crystal; symmetry; system; functional; remark; result; experiment
Zr2TiHfO8; #121; -; DFT (PBE); -; hole mass (harmonic mean over directions) 1.585 m_e; -
Au; #225; at 7.5 GPa; EAM (force field); -; volume 17.1 Å³/atom; Au (Fm-3m) at ambient pressure: volume 16.88 Å³/atom (293 K, diffraction)
Sr2ZrSnO6; Fm-3m; -; rigid-ion Morse (force field); without LO-TO splitting; highest zone-center phonon 934 cm-1; -
AgMo2KC2; #187; -0.75% uniaxial strain along [0001]; DFT (PBE); -; volume 15.7 Å³/atom; -
alpha-WO3; #129; -; PW91; -; volume 14.2 Å³/atom; volume 13.83 Å³/atom (diffraction)
La2CoHfO6; Fm-3m; -; DFT (PBEsol); "not the ground state; doubtful: the run may have ended in a false, metastable or unconverged electronic or spin state"; magnetic moment 0.29 μB/atom; -
GaIn3Te2Se2; #156; -; PET-OMAD-S+D3(BJ) (machine-learned potential); -; lowest optical phonon at the zone centre (negative if imaginary) 20.27 cm⁻¹; -
sinoite (Si2N2O); -; -1% uniaxial strain along [100]; PET-MAD-S 1.6+D3(BJ) (machine-learned potential); -; volume 11.7 Å³/atom; unstrained Si2N2O (Cmc21): volume 11.81 Å³/atom (diffraction)
TaLa2SbO8; #8; +2% biaxial strain in the (010) plane; DFT (PBEsol); doubtful; hole mass (harmonic mean over directions) 2.319 m_e; -
Rb2KCs3Cl3Br3; #35; +1.2% biaxial strain in the (010) plane; HSE06@PBE; -; computed band gap 5.28 eV; -
TiO2-II; #60; -0.8% uniaxial strain along [001]; GFN1-xTB (tight binding); without LO-TO splitting; highest zone-center phonon 708 cm-1; unstrained TiO2 (rutile, P42/mnm): highest zone-centre phonon 826 cm⁻¹ (B2g, highest Raman-active mode)
Ag3LiH4F8; #166; -; DFT-LDA; doubtful; hole mass (harmonic mean over directions) 7.391 m_e; -